At the PET-OMAD-S (machine-learned potential) level, KGaSe2 (I-42d) shows a c11 of 61.38 GPa, a c12 of 22.90 GPa, a c13 of 18.58 GPa, a c33 of 22.06 GPa and a c44 of 12.78 GPa.
At the LDA (VWN) level, VCu (P4/mmm) (on the lattice of VPt) shows an electronic density of states near the Fermi level (within about 0.2 eV) of 1.374 states/eV per atom and an average v_F of 3.174 10⁵ m/s.
At the PBEsol level, V6Cu3Ag (Amm2) ((100) biaxial strain, ε = -2%) shows a volume per atom of 13 A^3/atom.
According to PET-OMat-S (machine-learned potential), Zr3TaNb8 (R3m) ((10-10) biaxial strain, ε = +1%) has a volume per atom of 20 A^3/atom.
According to r²SCAN+rVV10, alpha-tin(II) selenide (+3.6% [100]/[010] shear strain) has an onset energy of strong light absorption (abs. coeff. 10/μm) of 1.548 eV, a R(589 nm) of 47.64 %, an optical constant n at 589 nm of 4.795, an optical extinction coefficient at a wavelength of 589 nm of 1.746, an optical constant n at 193 nm of 0.980 and an optical extinction coefficient at a wavelength of 193 nm of 2.255. As measured, unstrained SnSe (orthorhombic distorted rock salt, Pnma) has a refractive index of 3.9 (300 K).
According to PBEsol, guanajuatite (bismuth triselenide) ((001) biaxial strain, ε = +1.5%) has a volume per atom of 28 A^3/atom. In experiments on unstrained Bi2Se3 (Pnma), the volume is 28.11 Å³/atom (diffraction).
At the HSE06 level, AgIn3Sb3 (I4mm) shows an electronic density of states near the Fermi level (within about 0.2 eV) of 0.389 states/eV per atom.
According to PBEsol, TaFe4Hg (F-43m) has an electronic density of states near the Fermi level (within about 0.2 eV) of 0.734 states/eV per atom, a spin polarization near the Fermi level of 1.78 %, a modulus of rigidity (Hill average) of 100.2 GPa, a VRH Young's modulus of 259.3 GPa, a c11 of 327.0 GPa and a c12 of 152.0 GPa.
According to PBEsol+DMFT, CoAg6Al (P4/mmm) has a maximum long-time d-shell magnetic moment in the paramagnetic phase of 1.810 μB and a largest instantaneous d-shell magnetic moment of 1.919 μB.
At the AM05 level, chalcopyrite silver aluminum diselenide (I-42d) ((001) biaxial strain, ε = +0.5%) shows a strain energy per atom of 0.205 meV/atom and a ⟨σ_∥⟩ (tension positive) of 0.277 GPa.
According to PBEsol, TiRu3 (Imm2) has a volume per atom of 14 A^3/atom.
At the MACE-MPA-0 (machine-learned potential) level, Pd6PbSb (C2/m) (chemically ordered, C2/m) shows a formation enthalpy of -0.3 eV atom⁻¹.
At the PBEsol level, BaSr3O8 (Pmm2) shows a median ħω of optical transitions of 9.351 eV.
At the LDA level, silver aluminum disulfide (AgAlS2) (R3m) shows an onset energy of strong light absorption (abs. coeff. 10/μm) of 2.609 eV, a R(589 nm) of 28.83 %, an optical constant n at 589 nm of 3.314, an optical extinction coefficient at a wavelength of 589 nm of 0.122, an optical constant n at 193 nm of 2.450 and an optical extinction coefficient at a wavelength of 193 nm of 1.984. Measurements on AgAlS2 (chalcopyrite, I-42d) find a refractive index of 2.3.
At the r²SCAN level, CuCPS (R3m) shows a formation enthalpy of 0.5 eV atom⁻¹.
According to r²SCAN, Sn4ZnTe5 (I4/mmm) has an electronic density of states near the Fermi level (within about 0.2 eV) of 0.086 states/eV per atom.